First-principles data

| compound | symmetry | system | functional | V/N [Å^3/atom] | expt. |
|---|---|---|---|---|---|
| rhombohedral Sb2Se2Te | R-3m | -1% uniaxial strain along [11-20] | rVV10 | 30 | unstrained Sb2Se2Te (R3m): volume = 28.79 Å³/atom (diffraction) |
| monoclinic PtSn2S3Se3 | Cm | - | r²SCAN+rVV10 | 23 | - |
| Al3BSb3As | Amm2 | - | SevenNet-0 (machine-learned potential) | 25 | - |
| trigonal PbSrSO6 | P312 | - | SevenNet-l3i5+D3(BJ) (machine-learned potential) | 14 | - |
| trigonal La2Na2SSe3 | P3m1 | - | vdW-DF-cx | 28 | - |
| trigonal MnScKCl6 | P312 | - | revPBE0 | 30 | - |
| tetragonal AgCuSr2 | P4/mmm | - | PET-OMAD-S (machine-learned potential) | 27 | - |
| CdZn5STe2Se3 | Cm | - | HSE06 | 25 | - |